Simulation summary

With r²SCAN, we obtain for fcc Ir (at 4 GPa) a density of states within about 0.2 eV of the Fermi energy of 0.867 states/eV per atom, a ⟨v$_F$⟩ of 8.294 10⁵ m/s and a temperature of fusion (T$_{fus}$) of 2508 K. Measurements on Ir (Fm-3m) at ambient pressure find a melting point of 2450 °C (rounded to nearest 10 C).
Calculations on t-Te ((10$\bar{1}$0) in-plane biaxial strain of +1.5%, no out-of-plane cell relaxation) with PBEsol+D3 yield a frequency of the lowest Γ-point optical mode (negative values denote imaginary frequencies) of 71.08 cm-1.
Calculations on β-NiAl with MS2 yield a bulk modulus B$_0$ of 179 GPa. In the lab, it shows a bulk modulus of 166 GPa.
With GFN1-xTB (tight binding), we obtain for GeSi$_4$C$_5$ (Cm, monoclinic) (under biaxial strain of +3% in the (100) plane) an average volume per atom of 11.8 Å^3/atom.
Calculations on Zn$_2$SSe (P$\bar{4}$m2, tetragonal) with PBEsol yield a frequency of the lowest Γ-point optical mode (negative values denote imaginary frequencies) of 69.46 cm-1, an average ε$_∞$ of 6.722 and an orientationally averaged refractive index in the long-wavelength limit of 2.593.
With r²SCAN, we obtain for VN (P63/mmc) (-2% biaxial strain in the (0001) plane) an average volume per atom of 8.4 Å^3/atom. When unstrained VN (Fm-3m) is measured, the volume is 8.79 Å³/atom (diffraction).
With r²SCAN, we obtain for Sc$_2$AlIn$_3$N$_6$ (C2/m, monoclinic) (+3.38% shear deformation between [100] and [010]) an electron effective mass m* of 0.23 m0.
With r²SCAN, we obtain for NiCu$_2$O$_4$ (I4$_1$/a, tetragonal) a density of states within about 0.4 eV of the Fermi energy of 0.489 states/eV per atom.